Relaxed structures from a DFT study of Ni on As's site in As2Te3 (C2/m)

They can include metastable forms and reference structures, such as a clean host or a free molecule. Learned potentials proposed many of the starting structures, and made any amorphous part.

A periodic cell (As19NiTe30, atomic moments summing to 0.8 μB), relaxed in r2SCAN+rVV10 with forces of up to 0.13 eV/Å left:
50
Lattice="-0.8559 0 9.9521 7.3066 -10.0542 0.0239 7.3066 10.0542 0.0239" pbc="T T T"
Te 5.29 1.86 0.154
Te 5.451 -1.932 0.321
Te 5.365 5.994 0.33
Te 5.445 -6.047 0.389
Te 12.722 -0.002 0.409
As 10.146 -4.019 1.399
As 2.951 -2.013 1.409
As 10.212 0 1.442
As 2.859 1.977 1.377
As 10.212 3.995 1.397
Te 7.439 -4.048 2.728
Te 7.441 0.009 2.698
Te 7.459 4.032 2.693
Te 7.496 8.019 2.712
Te 7.478 -8.033 2.808
Te 3.692 -4.027 3.435
Te 10.912 -2.01 3.412
Te 3.652 -0.002 3.389
Te 3.73 4.034 3.369
Te 10.917 2.026 3.471
As 8.407 -2.027 4.177
As 1.166 -0.028 4.205
As 8.417 2.024 4.189
As 8.504 6.064 4.241
As 8.583 -6.099 4.32
As 5.075 2.114 5.546
As 5.209 -2.068 5.649
As 5.239 6.055 5.738
As 5.33 -6.019 5.784
As 12.621 -0.003 5.788
Te 10.066 -3.968 6.609
Te 10.169 0.02 6.646
Te 2.664 2 6.562
Te 10.171 4.051 6.644
Te 2.829 -1.865 6.754
Te 6.209 3.979 7.144
Te 6.328 -3.959 7.219
Te 6.327 -8.051 7.266
Te 5.813 0.046 7.25
Te 6.285 8.022 7.256
Ni 3.595 -0.016 8.448
As 3.526 4.054 8.512
As 3.68 -4.034 8.622
As 10.905 -1.994 8.589
As 10.931 2.007 8.576
Te 8.327 -6.029 9.618
Te 8.389 -1.964 9.621
Te 1.287 -0.014 9.552
Te 8.411 2.019 9.612
Te 8.428 6.019 9.626

A periodic cell (As19NiTe30, atomic moments summing to 0.8 μB), relaxed in r2SCAN+rVV10 with forces of up to 0.10 eV/Å left:
50
Lattice="-0.8559 0 9.9521 7.3066 -10.0542 0.0239 7.3066 10.0542 0.0239" pbc="T T T"
Te 5.24 1.868 0.126
Te 5.411 -1.929 0.307
Te 5.31 6.003 0.346
Te 5.414 -6.052 0.405
Te 12.672 0.01 0.461
As 10.057 -3.955 1.413
As 2.916 -2.048 1.409
As 10.143 0.029 1.435
As 2.819 1.971 1.385
As 10.168 3.964 1.395
Te 7.317 0.036 2.582
Te 7.379 4.051 2.636
Te 7.382 -4.036 2.74
Te 7.481 8.033 2.738
Te 7.48 -8.041 2.909
Te 3.67 -4.04 3.42
Te 10.803 -1.965 3.414
Te 3.679 -0.005 3.374
Te 3.743 4.065 3.382
Te 10.796 2.027 3.479
As 8.272 -1.968 4.138
As 8.27 2.016 4.137
As 8.473 6.057 4.233
As 1.196 -0.043 4.252
As 8.623 -6.141 4.417
As 4.932 2.148 5.467
As 5.131 -2.057 5.648
As 5.4 -6.03 5.827
As 5.242 6.101 5.762
As 12.732 -0.002 5.878
Te 2.508 2.045 6.518
Te 10.051 -3.916 6.616
Te 10.239 0.031 6.61
Te 10.211 4.032 6.626
Te 2.737 -1.875 6.783
Te 6.136 3.986 7.093
Te 6.307 -3.941 7.234
Te 5.708 0.06 7.199
Te 6.364 -8.036 7.391
Te 6.307 8.013 7.366
Ni 3.537 -0.03 8.46
As 3.458 4.106 8.516
As 3.653 -4.062 8.623
As 10.891 -1.978 8.614
As 10.924 2.003 8.58
Te 8.354 -1.946 9.602
Te 1.25 -0.016 9.589
Te 8.385 2.031 9.557
Te 8.408 6.018 9.617
Te 8.279 -6.016 9.661

A periodic cell (As39NiTe60, atomic moments summing to 0.8 μB), relaxed in r2SCAN+rVV10:
100
Lattice="-14.6132 0 -0.0479 -6.4507 10.0542 -9.9761 -6.4507 -10.0542 -9.9761" pbc="T T T"
Te -14.871 0.007 -19.624
As -17.398 0.013 -18.559
Te -12.708 -2.013 -17.129
Te -20.019 0.005 -17.077
Te -12.678 2.025 -17.053
Te -23.796 -0.016 -16.664
Te -16.486 -2.029 -16.633
Te -16.481 2 -16.613
As -11.665 -4.019 -15.619
As -18.92 -2.028 -15.611
As -11.616 0.002 -15.585
As -18.917 2.036 -15.599
As -11.562 4.003 -15.514
As -22.528 2.062 -14.533
As -15.152 -4.044 -14.379
As -22.434 -2.048 -14.446
As -15.168 -0.011 -14.356
As -15.157 4.023 -14.39
Te -10.306 1.963 -13.381
Te -17.582 4.018 -13.351
Te -10.269 -5.997 -13.325
Te -17.575 -4.018 -13.345
Te -17.602 -0.002 -13.308
Te -10.29 6.053 -13.347
Te -10.165 -1.853 -13.193
Te -21.403 4.004 -12.958
Te -14.054 -6.033 -12.865
Te -21.347 -4.027 -12.902
Te -14.06 -2.012 -12.866
Te -14.079 1.991 -12.863
Te -14.062 6.022 -12.881
Te -21.703 0.019 -12.776
Ni -9.343 -0.032 -11.51
As -9.378 -8.019 -11.403
As -16.654 -6.032 -11.403
As -16.638 -2.02 -11.41
As -16.652 1.997 -11.412
As -9.387 4.001 -11.441
As -16.66 6.019 -11.424
As -9.366 8.031 -11.386
As -9.296 -4.007 -11.341
Te -11.678 -0.018 -10.416
Te -19.21 6.021 -10.354
Te -11.906 -8.023 -10.304
Te -19.201 -6.023 -10.331
Te -11.863 -3.994 -10.302
Te -19.195 -1.988 -10.324
Te -19.206 2.022 -10.32
Te -11.913 3.998 -10.331
Te -11.904 8.029 -10.308
Te -8.498 1.819 -9.883
Te -15.698 -8.048 -9.681
Te -15.686 -4.019 -9.677
Te -8.388 -1.927 -9.725
Te -15.667 0.003 -9.677
Te -15.691 4.022 -9.686
Te -8.405 5.969 -9.692
Te -15.701 8.036 -9.686
Te -8.378 -6.028 -9.65
As -18.244 -8.042 -8.606
As -10.922 -6.01 -8.58
As -18.259 -3.98 -8.616
As -10.879 -1.983 -8.588
As -18.208 0.018 -8.588
As -10.942 1.987 -8.629
As -18.233 4.01 -8.621
As -10.937 6.018 -8.585
As -18.257 8.046 -8.627
Te -13.53 -6.009 -7.141
Te -6.24 -4.003 -7.109
Te -13.529 -1.991 -7.144
Te -6.228 0.038 -7.107
Te -13.548 2.005 -7.124
Te -6.244 3.996 -7.127
Te -13.539 6.017 -7.138
Te -17.329 -1.997 -6.669
Te -17.308 2.028 -6.654
Te -9.987 4.01 -6.66
Te -17.306 -6.035 -6.636
Te -9.995 -4.018 -6.631
Te -9.992 0.007 -6.643
Te -17.363 6.06 -6.615
As -12.448 -3.991 -5.634
As -5.171 -1.999 -5.617
As -12.438 0.007 -5.635
As -5.133 2.028 -5.582
As -12.432 4.003 -5.642
As -16.008 -4.005 -4.434
As -8.698 -2.015 -4.406
As -15.991 -0.004 -4.4
As -8.686 2.007 -4.393
As -15.988 4.011 -4.406
Te -11.129 -2.009 -3.377
Te -11.122 2.018 -3.372
Te -3.82 0.007 -3.347
Te -14.917 -2.012 -2.904
Te -7.612 -0.009 -2.888
Te -14.917 2.01 -2.898
As -10.201 -0.01 -1.44
Te -12.757 0.008 -0.361

A periodic cell (As39NiTe60, charge +1), relaxed in r2SCAN+rVV10:
100
Lattice="-14.6132 0 -0.0479 -6.4507 10.0542 -9.9761 -6.4507 -10.0542 -9.9761" pbc="T T T"
Te -14.856 -0.004 -19.648
As -17.38 -0.003 -18.576
Te -12.698 -2.014 -17.132
Te -20.009 -0.004 -17.085
Te -12.706 2.017 -17.146
Te -23.785 0.001 -16.677
Te -16.466 -2.024 -16.63
Te -16.462 2.019 -16.625
As -11.64 -4.022 -15.611
As -18.912 -2.037 -15.611
As -11.629 0.006 -15.634
As -18.908 2.034 -15.613
As -11.656 4.029 -15.631
As -22.447 -2.069 -14.503
As -22.438 2.065 -14.495
As -15.136 -4.032 -14.408
As -15.187 0.001 -14.405
As -15.149 4.033 -14.417
Te -17.574 -4.028 -13.374
Te -17.58 4.022 -13.374
Te -10.26 -5.996 -13.343
Te -17.614 -0.003 -13.328
Te -10.268 5.993 -13.343
Te -10.183 -1.854 -13.229
Te -10.173 1.848 -13.233
Te -14.037 -6.027 -12.887
Te -21.345 -4.003 -12.938
Te -14.065 -1.997 -12.899
Te -14.069 1.997 -12.9
Te -21.351 4.011 -12.931
Te -14.042 6.025 -12.897
Te -21.655 0.003 -12.779
Ni -9.338 -0.004 -11.543
As -9.353 -8.025 -11.408
As -16.649 -6.034 -11.441
As -9.324 -4.001 -11.404
As -16.628 -2.011 -11.44
As -16.625 2.011 -11.438
As -9.337 4.003 -11.408
As -16.647 6.034 -11.439
As -9.359 8.013 -11.407
Te -19.185 -6.011 -10.358
Te -11.696 0 -10.436
Te -19.182 6.005 -10.352
Te -11.884 -8.026 -10.324
Te -11.867 -4 -10.344
Te -19.179 -1.995 -10.31
Te -19.177 2 -10.304
Te -11.88 3.992 -10.347
Te -11.888 8.024 -10.326
Te -8.443 -1.822 -9.83
Te -8.447 1.825 -9.832
Te -15.686 -8.039 -9.692
Te -8.363 -5.988 -9.665
Te -15.666 -4.021 -9.708
Te -15.632 0.003 -9.709
Te -15.664 4.028 -9.706
Te -8.368 5.986 -9.666
Te -15.684 8.043 -9.692
As -18.222 -8.052 -8.64
As -10.906 -6.01 -8.6
As -18.2 -3.995 -8.642
As -10.909 -1.982 -8.613
As -18.15 -0.001 -8.575
As -10.912 1.989 -8.612
As -18.197 3.99 -8.639
As -10.911 6.01 -8.598
As -18.22 8.05 -8.635
Te -13.525 -6.009 -7.152
Te -13.523 -2 -7.157
Te -13.525 1.997 -7.16
Te -13.528 6.008 -7.156
Te -6.219 -3.983 -7.14
Te -6.179 0.003 -7.088
Te -6.215 3.987 -7.12
Te -9.962 -4.004 -6.664
Te -17.269 -2.023 -6.65
Te -9.991 0.004 -6.653
Te -9.97 4.009 -6.667
Te -17.339 -6.06 -6.606
Te -17.259 2.022 -6.644
Te -17.32 6.066 -6.592
As -12.423 -3.999 -5.651
As -12.427 3.997 -5.652
As -5.109 -2.019 -5.59
As -12.439 -0.002 -5.638
As -5.093 2.014 -5.575
As -15.98 -4.014 -4.439
As -8.671 -2.011 -4.419
As -15.964 -0.002 -4.426
As -8.666 2.008 -4.412
As -15.971 4.011 -4.443
Te -11.115 -2.011 -3.395
Te -3.799 -0.003 -3.354
Te -11.114 2.008 -3.393
Te -14.896 -2.019 -2.917
Te -7.587 -0.001 -2.893
Te -14.893 2.013 -2.917
As -10.187 -0.003 -1.463
Te -12.737 -0.006 -0.383

A periodic cell (As19NiTe30, charge +1), relaxed in HSE06:
50
Lattice="-0.8559 0 9.9521 7.3066 -10.0542 0.0239 7.3066 10.0542 0.0239" pbc="T T T"
Te 5.312 -1.819 0.196
Te 5.314 1.818 0.196
Te 5.42 5.987 0.346
Te 5.415 -5.992 0.353
Te 12.743 -0.002 0.387
As 10.223 -3.991 1.396
As 2.878 -1.989 1.402
As 2.881 1.988 1.403
As 10.217 3.988 1.397
As 10.28 -0.001 1.484
Te 7.495 -8.024 2.749
Te 7.499 -4.012 2.734
Te 7.524 -0.005 2.748
Te 7.493 4.005 2.731
Te 7.492 8.02 2.747
Te 3.711 -3.993 3.412
Te 3.612 -0.006 3.391
Te 3.716 3.983 3.417
Te 10.98 -2.039 3.465
Te 10.975 2.033 3.465
As 8.544 -6.072 4.245
As 8.497 -2.026 4.218
As 1.143 -0.004 4.188
As 8.491 2.018 4.216
As 8.54 6.063 4.24
As 5.119 -2.102 5.623
As 5.12 2.093 5.623
As 5.258 -6.042 5.768
As 12.593 0 5.792
As 5.255 6.04 5.765
Te 10.112 -4.03 6.67
Te 2.749 -1.866 6.74
Te 10.172 0 6.692
Te 2.749 1.855 6.74
Te 10.115 4.026 6.672
Te 6.269 -8.035 7.249
Te 6.232 -3.984 7.183
Te 5.775 -0.005 7.237
Te 6.231 3.98 7.179
Te 6.267 8.032 7.246
Ni 3.556 -0.003 8.434
As 3.584 -4.059 8.585
As 10.942 -1.996 8.598
As 10.944 1.995 8.602
As 3.586 4.055 8.583
Te 1.267 -0.003 9.577
Te 8.405 -6.011 9.665
Te 8.46 -1.993 9.694
Te 8.459 1.983 9.692
Te 8.401 6.002 9.662

A periodic cell (As19NiTe30, net moment 1 μB), relaxed in HSE06:
50
Lattice="-0.8559 0 9.9521 7.3066 -10.0542 0.0239 7.3066 10.0542 0.0239" pbc="T T T"
Te 5.293 1.879 0.137
Te 5.467 -1.993 0.337
Te 5.337 5.991 0.318
Te 5.429 -6.065 0.41
Te 12.696 0.001 0.443
As 10.114 -3.954 1.386
As 3.001 -2.065 1.415
As 2.903 1.945 1.392
As 10.219 3.972 1.405
As 10.21 0.024 1.462
Te 7.415 0.002 2.627
Te 7.45 4.038 2.658
Te 7.561 8.033 2.747
Te 7.492 -4.069 2.766
Te 7.574 -8.055 2.917
Te 3.687 -4.063 3.422
Te 10.876 -1.984 3.41
Te 3.737 -0.034 3.387
Te 3.8 4.043 3.444
Te 10.843 2.012 3.471
As 8.342 2.007 4.149
As 8.379 -2.005 4.155
As 8.515 6.04 4.225
As 1.279 -0.052 4.257
As 8.679 -6.132 4.42
As 4.94 2.149 5.463
As 5.188 -2.085 5.697
As 5.177 6.072 5.731
As 5.378 -6.037 5.838
As 12.678 -0.001 5.866
Te 2.559 2.038 6.519
Te 10.038 -3.937 6.655
Te 10.218 0.026 6.656
Te 10.223 4.022 6.659
Te 2.808 -1.922 6.772
Te 6.124 3.988 7.063
Te 5.772 0.027 7.206
Te 6.343 -8.049 7.346
Te 6.319 -3.981 7.257
Te 6.26 8.001 7.299
Ni 3.586 -0.058 8.483
As 3.492 4.084 8.526
As 10.912 -1.973 8.618
As 10.931 2.001 8.598
As 3.698 -4.065 8.66
Te 1.286 -0.019 9.639
Te 8.432 2.021 9.611
Te 8.345 -6.04 9.694
Te 8.4 -1.974 9.658
Te 8.472 6.019 9.651

A periodic cell (As19NiTe30, charge -1, net moment 2 μB), relaxed in HSE06:
50
Lattice="-0.8559 0 9.9521 7.3066 -10.0542 0.0239 7.3066 10.0542 0.0239" pbc="T T T"
Te 5.391 -1.956 0.257
Te 5.376 1.963 0.251
Te 5.391 -6.043 0.362
Te 12.655 -0.006 0.45
Te 5.368 6.038 0.366
As 10.18 -4.021 1.428
As 2.936 -1.97 1.371
As 10.166 0.005 1.437
As 2.926 1.957 1.372
As 10.208 4.019 1.425
Te 7.39 0.008 2.639
Te 7.461 -4.085 2.717
Te 7.477 4.087 2.72
Te 7.55 -8.047 2.836
Te 7.559 8.03 2.831
Te 3.742 -4.062 3.398
Te 10.837 -1.991 3.42
Te 3.735 -0.002 3.382
Te 10.858 1.989 3.419
Te 3.726 4.063 3.393
As 8.35 -2.014 4.139
As 8.371 2.018 4.141
As 1.279 -0.008 4.244
As 8.591 -6.068 4.297
As 8.604 6.057 4.297
As 5.17 -2.065 5.648
As 5.145 2.071 5.636
As 5.302 -6.054 5.812
As 5.269 6.053 5.803
As 12.652 -0.004 5.89
Te 10.12 -3.971 6.638
Te 2.768 -1.992 6.645
Te 10.186 0.003 6.641
Te 2.743 1.992 6.637
Te 10.153 3.975 6.642
Te 6.27 -3.987 7.202
Te 5.947 0.011 7.168
Te 6.244 3.989 7.191
Te 6.3 -8.04 7.346
Te 6.288 8.025 7.34
Ni 3.602 -0.001 8.457
As 3.619 -4.024 8.585
As 10.871 -2.003 8.617
As 10.882 1.993 8.609
As 3.588 4.031 8.585
Te 8.38 -2.02 9.635
Te 8.392 2.03 9.629
Te 8.431 6.051 9.646
Te 8.403 -6.059 9.653
Te 1.206 -0.007 9.652

A periodic cell (As19NiTe30, charge -2, net moment 1 μB), relaxed in HSE06:
50
Lattice="-0.8559 0 9.9521 7.3066 -10.0542 0.0239 7.3066 10.0542 0.0239" pbc="T T T"
Te 5.43 -2.091 0.256
Te 5.424 2.072 0.25
Te 5.356 -6.104 0.37
Te 5.356 6.085 0.369
Te 12.613 -0.01 0.46
As 2.958 -2.003 1.344
As 2.954 1.976 1.336
As 10.087 -0.013 1.4
As 10.021 -4.003 1.493
As 10.02 3.977 1.488
Te 7.343 -0.011 2.521
Te 7.496 -4.098 2.718
Te 7.496 4.075 2.716
Te 7.648 -8.05 2.93
Te 7.651 8.027 2.931
Te 3.862 -0.01 3.281
Te 3.814 -4.098 3.356
Te 10.764 -1.958 3.386
Te 10.762 1.94 3.387
Te 3.811 4.079 3.353
As 8.254 -2.003 4.082
As 8.252 1.981 4.082
As 1.423 -0.01 4.264
As 8.822 -6.289 4.561
As 8.825 6.267 4.564
As 5.042 -2.076 5.545
As 5.039 2.061 5.544
As 5.244 -6.068 5.754
As 5.236 6.051 5.751
As 12.716 -0.01 5.868
Te 2.586 -2.066 6.451
Te 2.585 2.049 6.45
Te 10.097 -3.929 6.6
Te 10.239 -0.01 6.575
Te 10.106 3.913 6.602
Te 6.2 -3.977 7.092
Te 5.771 -0.009 7.136
Te 6.194 3.961 7.088
Te 6.319 -8.025 7.315
Te 6.32 8.004 7.312
As 10.841 -1.995 8.61
As 10.843 1.975 8.609
As 3.624 -4.174 8.683
As 3.62 4.154 8.684
Ni 3.919 -0.014 8.861
Te 8.335 -2.026 9.554
Te 1.387 -0.015 9.575
Te 8.336 2.011 9.554
Te 8.387 -6.032 9.665
Te 8.391 6.01 9.663

A periodic cell (As19NiTe30, charge -3), relaxed in HSE06:
50
Lattice="-0.8559 0 9.9521 7.3066 -10.0542 0.0239 7.3066 10.0542 0.0239" pbc="T T T"
Te 5.431 -6.148 0.358
Te 5.671 -2.075 0.429
Te 12.603 -0.038 0.428
Te 5.661 2.233 0.441
Te 5.298 6.144 0.378
As 3.1 -1.967 1.337
As 3.203 1.868 1.308
As 10.112 0.07 1.395
As 10.288 4.112 1.447
As 10.002 -4.013 1.496
Te 7.386 0.089 2.654
Te 7.464 4.119 2.673
Te 7.454 -4.076 2.751
Te 7.708 8.046 2.798
Te 7.635 -8.132 2.857
Te 3.878 -4.063 3.385
Te 10.774 -1.99 3.399
Te 3.932 -0.047 3.439
Te 10.859 1.962 3.415
Te 3.754 4.065 3.384
As 8.296 -1.982 4.14
As 8.378 2.1 4.157
As 1.461 -0.055 4.312
As 8.706 6.057 4.252
As 8.695 -6.317 4.46
As 5.218 -6.045 5.747
As 4.946 2.104 5.68
As 5.035 6.036 5.657
As 12.437 -0.019 5.771
As 4.926 -1.919 6.08
Te 2.217 -2.104 6.521
Te 2.456 2.094 6.495
Te 9.982 -0.015 6.615
Te 9.965 -4.018 6.693
Te 10.091 3.994 6.67
Te 6.146 4.076 7.072
Te 6.231 -8.122 7.208
Te 6.314 -4.116 7.163
Te 6.117 8.036 7.198
Te 5.841 0.252 7.383
Ni 3.952 -1.289 8.106
As 3.819 -3.79 8.609
As 10.761 -1.97 8.557
As 10.862 2.05 8.587
As 3.643 4.173 8.741
Te 1.935 -0.064 9.321
Te 8.28 -1.999 9.607
Te 8.391 2.089 9.619
Te 8.446 -6.135 9.732
Te 8.576 6.092 9.684

A periodic cell (As19NiTe30, charge -1), relaxed in HSE06 with forces of up to 0.11 eV/Å left:
50
Lattice="-0.8559 0 9.9521 7.3066 -10.0542 0.0239 7.3066 10.0542 0.0239" pbc="T T T"
Te 5.278 1.87 0.096
Te 5.282 5.996 0.326
Te 5.428 -6.079 0.426
Te 5.534 -2.049 0.416
Te 12.644 -0.01 0.45
As 3.045 -2.087 1.435
As 10.137 -0.004 1.436
As 2.889 1.882 1.351
As 10.198 3.973 1.384
As 10.016 -4.039 1.483
Te 7.362 -0.002 2.582
Te 7.419 4.06 2.593
Te 7.552 8.032 2.682
Te 7.469 -4.07 2.782
Te 7.584 -8.097 2.944
Te 3.763 -0.029 3.348
Te 3.665 -4.048 3.43
Te 10.833 -1.941 3.36
Te 3.798 4.089 3.357
Te 10.787 2.031 3.476
As 8.335 -2.01 4.133
As 8.283 2.015 4.085
As 1.298 -0.102 4.224
As 8.474 6.038 4.171
As 8.768 -6.254 4.504
As 4.992 2.142 5.499
As 5.151 6.107 5.734
As 5.276 -2.049 5.771
As 5.481 -6.008 5.89
As 12.704 0.009 5.887
Te 2.555 2.072 6.41
Te 10.001 -3.897 6.615
Te 10.233 0.055 6.628
Te 10.314 4.061 6.629
Te 2.905 -1.835 6.868
Te 6.115 4.02 7.062
Te 6.401 -3.946 7.335
Te 5.782 0.082 7.268
Te 6.252 8.007 7.317
Te 6.397 -8.063 7.385
As 10.833 -1.978 8.617
Ni 3.723 -0.146 8.611
As 10.924 2.01 8.601
As 3.484 4.109 8.575
As 3.735 -4.062 8.664
Te 8.424 2.094 9.545
Te 8.335 -1.937 9.628
Te 1.38 -0.042 9.566
Te 8.504 6.041 9.624
Te 8.316 -6.049 9.695

A periodic cell (As19NiTe30, charge -1, net moment 2 μB), relaxed in HSE06:
50
Lattice="-0.8559 0 9.9521 7.3066 -10.0542 0.0239 7.3066 10.0542 0.0239" pbc="T T T"
Te 5.373 -1.948 0.206
Te 5.337 1.939 0.2
Te 5.421 -6.039 0.372
Te 5.341 6.053 0.383
Te 12.68 0.009 0.486
As 2.921 -2.024 1.34
As 10.186 0.064 1.438
As 2.916 1.935 1.402
As 10.223 4.019 1.404
As 10.069 -3.911 1.469
Te 7.355 0.035 2.566
Te 7.446 4.088 2.655
Te 7.491 -4.063 2.78
Te 7.565 8.02 2.867
Te 7.627 -8.074 2.984
Te 3.737 -4.103 3.362
Te 10.796 -1.944 3.441
Te 3.8 -0.053 3.36
Te 10.814 1.996 3.424
Te 3.814 4.064 3.456
As 8.292 -1.951 4.133
As 8.299 2.026 4.087
As 1.369 -0.066 4.319
As 8.598 6.023 4.27
As 8.745 -6.195 4.498
As 5.015 2.113 5.495
As 5.138 -2.059 5.624
As 5.431 -6.063 5.842
As 5.196 6.042 5.759
As 12.771 -0.014 5.927
Te 2.611 2.014 6.541
Te 2.722 -2.035 6.621
Te 10.288 0.018 6.624
Te 10.258 3.942 6.6
Te 10.069 -3.927 6.672
Te 5.815 0.031 7.131
Te 6.173 3.971 7.085
Te 6.293 -3.951 7.216
Te 6.31 7.975 7.348
Te 6.402 -8.041 7.41
Ni 3.525 -0.03 8.429
As 3.648 -4.054 8.563
As 10.897 -1.994 8.624
As 10.931 2.002 8.603
As 3.563 4.108 8.677
Te 8.38 -2.001 9.635
Te 8.426 2.018 9.562
Te 8.438 6.027 9.606
Te 8.366 -6.032 9.731
Te 1.18 0.004 9.67

A periodic cell (As19NiTe30, charge -1, net moment 2 μB), relaxed in DD-RSH-CAM:
50
Lattice="-0.8559 0 9.9521 7.3066 -10.0542 0.0239 7.3066 10.0542 0.0239" pbc="T T T"
Te 5.412 -1.989 0.27
Te 5.407 1.99 0.267
Te 5.403 -6.061 0.37
Te 5.397 6.059 0.371
Te 12.686 -0.002 0.471
As 10.172 -3.982 1.432
As 2.923 -1.997 1.395
As 10.158 0.003 1.409
As 2.922 1.991 1.396
As 10.18 3.982 1.431
Te 7.364 0.001 2.593
Te 7.469 -4.086 2.711
Te 7.47 4.088 2.707
Te 7.609 -8.044 2.913
Te 7.61 8.037 2.909
Te 3.773 -4.093 3.415
Te 10.833 -1.978 3.427
Te 3.826 -0.003 3.405
Te 10.838 1.978 3.426
Te 3.772 4.091 3.416
As 8.327 -2.002 4.131
As 8.33 2.003 4.126
As 8.63 -6.039 4.35
As 1.373 -0.004 4.347
As 8.63 6.032 4.346
As 5.062 -2.047 5.567
As 5.051 2.051 5.559
As 5.279 -6.041 5.776
As 5.259 6.041 5.77
As 12.726 -0.002 5.892
Te 10.108 -3.952 6.649
Te 2.659 -2.04 6.611
Te 10.234 0.001 6.605
Te 2.648 2.037 6.607
Te 10.127 3.953 6.65
Te 6.226 -3.967 7.145
Te 5.947 0.004 7.074
Te 6.213 3.969 7.136
Te 6.316 8.002 7.349
Te 6.321 -8.01 7.355
Ni 3.556 -0.001 8.464
As 3.635 -4.053 8.6
As 10.916 -1.988 8.598
As 10.92 1.986 8.596
As 3.624 4.057 8.602
Te 8.388 -2.02 9.599
Te 8.391 2.021 9.595
Te 8.404 -6.055 9.671
Te 1.118 -0.003 9.732
Te 8.414 6.05 9.664

A periodic cell (As19NiTe30, charge -2, net moment 1 μB), relaxed in DD-RSH-CAM:
50
Lattice="-0.8559 0 9.9521 7.3066 -10.0542 0.0239 7.3066 10.0542 0.0239" pbc="T T T"
Te 5.457 -2.111 0.291
Te 5.452 2.091 0.286
Te 5.363 -6.114 0.373
Te 5.363 6.095 0.373
Te 12.62 -0.01 0.467
As 2.946 -2.006 1.35
As 2.943 1.979 1.343
As 10.07 -0.013 1.405
As 10.027 -3.996 1.48
As 10.027 3.972 1.475
Te 7.332 -0.011 2.512
Te 7.485 -4.12 2.722
Te 7.485 4.097 2.719
Te 7.649 -8.045 2.929
Te 7.653 8.021 2.93
Te 3.873 -0.01 3.298
Te 3.823 -4.1 3.369
Te 10.757 -1.962 3.398
Te 10.755 1.945 3.398
Te 3.821 4.081 3.367
As 8.239 -2.013 4.095
As 8.236 1.991 4.095
As 1.425 -0.01 4.295
As 8.803 -6.255 4.556
As 8.805 6.231 4.559
As 5.032 -2.065 5.511
As 5.029 2.052 5.509
As 5.252 -6.058 5.743
As 5.243 6.041 5.74
As 12.742 -0.011 5.856
Te 2.579 -2.058 6.461
Te 2.577 2.041 6.459
Te 10.094 -3.938 6.601
Te 10.249 -0.01 6.562
Te 10.103 3.92 6.602
Te 6.207 -3.966 7.089
Te 5.835 -0.008 7.067
Te 6.201 3.95 7.085
Te 6.317 -8.024 7.333
Te 6.319 8.001 7.329
As 10.855 -1.99 8.61
As 10.856 1.97 8.609
As 3.644 -4.166 8.664
As 3.641 4.146 8.666
Ni 3.916 -0.017 8.854
Te 8.383 -6.034 9.649
Te 8.323 -2.022 9.551
Te 1.303 -0.015 9.608
Te 8.324 2.006 9.552
Te 8.388 6.013 9.647

A periodic cell (As19NiTe30, charge -2, net moment 1 μB), relaxed in DD-RSH-CAM:
50
Lattice="-0.8559 0 9.9521 7.3066 -10.0542 0.0239 7.3066 10.0542 0.0239" pbc="T T T"
Te 5.388 -1.989 0.251
Te 5.387 1.971 0.251
Te 5.368 -6.066 0.377
Te 5.367 6.047 0.38
Te 12.655 -0.008 0.518
As 10.141 -4.014 1.424
As 2.902 -1.998 1.371
As 10.109 -0.009 1.421
As 2.901 1.977 1.369
As 10.142 3.996 1.421
Te 7.304 -0.01 2.531
Te 7.416 -4.15 2.672
Te 7.418 4.13 2.674
Te 7.573 -8.057 2.886
Te 7.574 8.033 2.886
Te 3.78 -0.011 3.341
Te 3.724 -4.12 3.367
Te 10.746 -1.979 3.43
Te 10.748 1.959 3.429
Te 3.722 4.1 3.367
As 8.227 -2.025 4.065
As 8.229 2.007 4.066
As 8.579 -6.047 4.301
As 1.354 -0.009 4.311
As 8.582 6.029 4.303
As 5.145 -2.104 5.621
As 5.142 2.084 5.621
As 5.401 -6.087 5.856
As 5.395 6.063 5.853
As 12.807 -0.013 5.96
Te 10.21 -3.939 6.612
Te 2.695 -2.062 6.564
Te 10.295 -0.011 6.591
Te 2.692 2.04 6.563
Te 10.216 3.919 6.61
Te 5.99 -0.008 7.065
Te 6.277 -3.957 7.207
Te 6.275 3.94 7.205
Te 6.382 -8.032 7.424
Te 6.382 8.006 7.422
Ni 3.558 -0.01 8.4
As 3.618 -4.085 8.585
As 10.893 -1.989 8.618
As 10.895 1.967 8.617
As 3.618 4.066 8.589
Te 8.387 -6.034 9.627
Te 8.355 -2.01 9.558
Te 8.355 1.989 9.558
Te 8.387 6.01 9.625
Te 1.109 -0.012 9.676

A periodic cell (As19NiTe30, charge -3), relaxed in DD-RSH-CAM:
50
Lattice="-0.8559 0 9.9521 7.3066 -10.0542 0.0239 7.3066 10.0542 0.0239" pbc="T T T"
Te 5.298 6.177 0.35
Te 5.461 -6.217 0.427
Te 5.644 -2.114 0.351
Te 12.607 -0.025 0.415
Te 5.661 2.218 0.443
As 3.091 -2.039 1.281
As 9.926 -4.011 1.447
As 10.066 0.019 1.387
As 3.225 1.84 1.423
As 10.218 4.075 1.515
Te 7.377 0.101 2.632
Te 7.527 4.157 2.656
Te 7.685 -8.096 2.83
Te 7.442 -4.07 2.78
Te 7.697 8.033 2.872
Te 3.891 -4.036 3.379
Te 10.757 -1.943 3.407
Te 3.972 -0.037 3.425
Te 10.87 2.025 3.42
Te 3.799 4.117 3.386
As 8.361 2.09 4.15
As 8.275 -1.975 4.166
As 8.742 6.067 4.336
As 1.507 -0.091 4.388
As 8.721 -6.313 4.469
As 4.996 2.166 5.557
As 4.985 6.051 5.582
As 5.287 -6.055 5.726
As 12.399 -0.028 5.705
As 4.958 -1.942 6.284
Te 2.163 -2.01 6.494
Te 2.499 2.095 6.464
Te 9.929 0.049 6.59
Te 9.914 -3.993 6.657
Te 10.147 4.05 6.677
Te 6.157 4.123 6.996
Te 6.229 -8.163 7.156
Te 5.967 0.384 7.244
Te 6.05 8.065 7.197
Te 6.394 -4.233 7.27
Ni 3.853 -1.054 8.142
As 10.767 -2.012 8.525
As 10.822 1.946 8.552
As 3.923 -4.221 8.737
As 3.656 4.13 8.758
Te 1.829 -0.019 9.393
Te 8.232 -1.957 9.623
Te 8.348 2.093 9.599
Te 8.583 6.044 9.629
Te 8.427 -6.111 9.72
